Simulation summary

HSEsol predicts that potassium magnesium carbonate (R-3m, #166) has a volume of 11.8 A^3/atom.

As measured, CdGeAs2 (I-42d) has a formation enthalpy of -0.168 eV/atom. BLYP gives chalcopyrite cadmium germanium arsenide a ΔH_f of -0.11 eV per atom.

vdW-DF2 predicts that L10 titanium aluminide has a spin moment per Ti atom of 0.00 Bohr magnetons.

As measured, YAl3 (P63/mmc) has a formation enthalpy of -185.6 kJ/mol (Calvet calorimetry). PET-OMATPES (a learned potential that was trained on r2SCAN), at its own relaxed structure and not DFT's gives D019 yttrium trialuminide a ΔH_f of -0.47 eV per atom.

When MgCu2SiS4 (Pmn21) is measured, the band gap is 3.2 eV (powder, UV/Vis/NIR diffuse reflectance). DFT-HSE06 gives wurtzite-stannite MgCu2SiS4 a calculated direct gap E_g^dir of 3.06 eV.

DFT-PBEsol gives Zn2MoO7Te (P2_1, #4) a unit cell dimension a of 5.150 Å, a unit cell dimension b of 8.486 Å, a unit cell dimension c of 7.224 Å and a β of 100.27 degrees.

In experiments on MgTe (P63mc), the band gap is 3.49 eV (β, wurtzite, direct). DFT-HSE06 predicts that wurtzite magnesium telluride has a calculated direct gap E_g^dir of 3.30 eV.

rVV10 predicts that sodium hexatitanate (C2/m, #12) has a unit cell dimension a of 15.199 Å, a unit cell dimension b of 3.756 Å, a unit cell dimension c of 9.314 Å and a β of 98.68 degrees.